Simulation summary

mBEEF gives the (101) rutile-type calcium dichloride surface (thickness t = 13.9 Å) (remark: doubtful: it includes the strain energy of another functional's geometry) a γ_surf of 0.4 J m-2. HSE06 gives EuIn₂ in Imma an average volume per atom of 29 Å3/atom. Experiment gives EuIn2 (P63/mmc) a volume of 28.11 Å³/atom (diffraction).